{"compound": "NbTa3P4 (niobium tantalum phosphide)", "space_group": "Pm", "system": "+1.2% [100] uniaxial strain", "method": "GGA-PBE", "average volume per atom [Å³ per atom]": 16.4}
{"compound": "Ga3SeS2", "space_group": "C2/m", "method": "PBE+D3(BJ)", "shortest S–neighbor distance in the first coordination shell [Å]": 2.346, "distance from S to its farthest first-shell neighbor [Å]": 2.358}
{"compound": "CsLaAl2As2 (cesium lanthanum aluminum arsenide)", "space_group": "Pm", "method": "PBE+D4", "calculated band gap Eg [eV]": 0.29}
{"compound": "AlSb (aluminum antimonide)", "space_group": "F-43m", "system": "+1.5% [001] uniaxial strain", "method": "B3LYP", "calculated band gap Eg [eV]": 2.43, "observed": "unstrained AlSb (zincblende, F-43m): band gap 1.62 eV"}
{"compound": "GeSe2", "space_group": "P6222", "method": "LDA", "average volume per atom [Å³ per atom]": 32.8}
{"compound": "Al3PAs2", "space_group": "Imm2", "system": "+2% [010] uniaxial strain", "method": "r²SCAN", "static dielectric constant ε0": 10.1}
{"compound": "NbV3C4 (niobium vanadium carbide)", "space_group": "Pm-3m", "method": "PET-OMat-S (machine-learned potential)", "average volume per atom [Å³ per atom]": 9.7}
{"compound": "3R-WS2", "space_group": "R3m", "system": "-2.25% equibiaxial strain in (0001), other strain components zero", "method": "r2SCAN+D3(BJ)", "lowest Γ-point phonon frequency excluding acoustic modes (imaginary reported as negative) [cm⁻¹]": 306.6, "mean electronic dielectric constant ε∞": 10.71, "direction-averaged n(0)": 3.273, "ne − no": -1.166, "observed": "WS2 (P63/mmc): size of the birefringence 1.31 (roughly, optically negative, for light of 1,550 nm, by spectroscopic ellipsometry, on exfoliated multilayer flakes); unstrained WS2 (3R, R3m): electronic permittivity 19 (in the basal plane, 298 K, derived from reflectance at 0.83 um); unstrained WS2 (P63/mmc): refractive index 3.75 (at 1550 nm, in the basal plane, spectroscopic ellipsometry)"}
{"compound": "ZnSiAs2", "space_group": "I-42d", "system": "lattice fixed to that of CdSiAs2", "method": "GGA-PBEsol", "average distance from each atom to its closest neighbor [Å]": 2.468, "mean bond length between the Zn site and its 4 nearest neighbours [Å]": 2.544}
{"compound": "CoAg", "space_group": "Pm-3m", "method": "GGA-PBEsol", "magnetic moment per atom [Bohr magnetons per atom]": 0.80}
{"compound": "HfTaNbC3", "space_group": "I4mm", "method": "GGA-PBEsol", "lattice constant a [Å]": 3.179, "lattice constant c [Å]": 13.47, "ρ_calc [g/cm^3]": 11.91, "average distance from each atom to its closest neighbor [Å]": 2.227}
{"compound": "willemite-II Si3N4", "space_group": "I-43d", "method": "PBE+D3(BJ)", "remark": "doubtful: it includes the strain energy of another functional's geometry", "ΔE relative to Fd-3m [meV per atom]": -6.22}
{"compound": "MoS2 (molybdenum sulfide)", "system": "2D sheet, under an in-plane biaxial strain of +1.5%", "method": "GGA-PBE", "me* [m0]": 0.41}
{"compound": "ZnPbSSe", "space_group": "R3m", "method": "revPBE", "calculated band gap Eg [eV]": 0.00}
{"compound": "As4SSe3I4", "space_group": "Pm", "method": "PBE+D3(BJ)", "remark": "doubtful", "directionally averaged hole effective mass (harmonic mean) [m0]": 1.968}
{"compound": "ScAl2GaO6", "space_group": "R3", "method": "HSE06", "calculated band gap Eg [eV]": 6.60}